the titanium bismuth scandium oxide TiBiSc₂O₆ [R32, no. 155] was studied in PW91, where its formation enthalpy equals -2.7 eV per atom.
Within HSE06, the calcium titanium oxide CaTiO₃ [P4mm, no. 99] is found to have a calculated minimum direct band gap of 4.397 eV. Measurements on CaTiO3 (orthorhombic perovskite, Pnma) find a smallest direct gap of 3.5 eV (Gamma-Gamma, approximate).
Within PBE, LaAlPAs [P3m1, no. 156] (using the InAlPAs cell parameters) (remark: doubtful) is found to have a density of states N(E) averaged over approximately EF ± 0.2 eV of 0.122 states/eV per atom.
Within PBE, HfSiO₄ [I4₁md, no. 109] is found to have an electron effective mass m* of 0.49 m0.
the gallium sulfide GaS [P6̄m2, no. 187] (+3% (0001) biaxial strain, out-of-plane dimension fixed) was studied in CHGNet 0.3.0+D3(BJ) (machine-learned potential), where its strain energy per atom equals 12.83 meV per atom and its avg. in-plane stress (+ = tension) equals 2.878 GPa.
Within PBE, the scandium oxide Sc₂O₃ [R3̄c, no. 167] (at 2 GPa) (remark: doubtful) is found to have a directionally averaged hole effective mass (harmonic mean) of 1.397 m0.
Cd4ZnTe5 [Cm] (-1% biaxial strain in the (001) plane) was studied in PBEsol, where its calculated minimum direct band gap equals 0.738 eV. In the lab, unstrained Cd4ZnTe5 (alloy, F-43m) shows a band gap of 1.57 eV (300 K, optical transmission cut-on).
Within SevenNet-l3i5 (machine-learned potential), the hafnium tin titanium oxide HfSn₂TiO₈ [C2/m, no. 12] is found to have a lowest zone-centre optic mode frequency (negative when imaginary) of 101.4 cm⁻¹.